First-principles data

GGA-PBEsol gives α-neodymium metaborate a volume of 10 Å³/atom. Measurements on it find a volume of 10.18 Å³/atom (diffraction).
HSE predicts that MgZnHg2STe3 in Pm, No. 6 has a volume of 31 Å³/atom.